With DFT-r2SCAN, we obtain for YbCuAs2 (P4/nmm) a ΔHf of -0.8 eV per atom.
With r2SCANh, we obtain for Li7N2Cl (R3m) a ΔHf of -0.7 eV per atom.
With r2SCAN+rVV10, we obtain for CuIn5Te8 (P-42m) a ΔHf of -0.4 eV per atom.
Calculations on K2MnSnTe4 (I-42m) with r2SCAN+rVV10 yield a ΔHf of -0.8 eV per atom.
Calculations on BaPd2As2 (P4/nmm) with DFT-r2SCAN yield a ΔHf of -0.8 eV per atom.
With DFT-r2SCAN, we obtain for TcO(SO4)·H2O (C2) a ΔHf of -1.3 eV per atom.
With HSEsol, we obtain for RbGeCl3 (Ama2) a ΔHf of -1.4 eV per atom.
Calculations on TlNbSe2 (P-6m2) with r2SCAN+rVV10 yield a ΔHf of -0.8 eV per atom.
With DFT-r2SCAN, we obtain for SrFe2O4 (Ama2) a ΔHf of -2.1 eV per atom.
With DFT-r2SCAN, we obtain for Cs2RhF7 (Fmmm) a ΔHf of -2.2 eV per atom.
With DFT-r2SCAN, we obtain for ZrPtZn (P63/mmc) a ΔHf of -0.8 eV per atom.
With r2SCAN+rVV10, we obtain for Cs2TcI6 (P-3m1) a ΔHf of -1.0 eV per atom.
Calculations on RbHgBi (P63/mmc) with DFT-HSE06 yield a ΔHf of -0.4 eV per atom.
Calculations on spinel mercury chromite with DFT-PBEsol yield a ΔHf of -1.5 eV per atom.
With DFT-r2SCAN, we obtain for Li2NCl2 (I4/mmm) a ΔHf of -1.6 eV per atom.
Calculations on strontiohurlbutite (SrBe2(PO4)2) with DFT-r2SCAN yield a ΔHf of -2.9 eV per atom.
Calculations on K2SrP4O12 (I-4) with DFT-r2SCAN yield a ΔHf of -2.6 eV per atom.
Calculations on LiFe2O3 (P2) with r2SCAN+U+rVV10 yield a ΔHf of -1.7 eV per atom.
Calculations on Bi4Co3MnO12 (P1) with DFT-r2SCAN yield a ΔHf of -1.3 eV per atom.
Calculations on FeNbF6 (P-1) with r2SCAN+U yield a ΔHf of -3.0 eV per atom.
With r2SCAN+rVV10, we obtain for Ca2BrCl3 (P42nm) a ΔHf of -2.6 eV per atom.
Calculations on C15 ZrMn2 (Fd-3m) (non-spin-polarized) with DFT-PBE yield a ΔHf of -0.1 eV per atom. When ZrMn2 (P63/mmc) is measured, the formation enthalpy is -74.1 kJ/mol (powder, high-temperature direct synthesis calorimetry).
Calculations on NaH (F-43m) with DFT-r2SCAN yield a ΔHf of -0.2 eV per atom. As measured, NaH (Fm-3m) has a formation enthalpy of -56 kJ/mol (298 K, calorimetry).
Calculations on LiAl(SO4)2 (lithium aluminum sulfate) (P-4) with PBE0 yield a ΔHf of -1.9 eV per atom.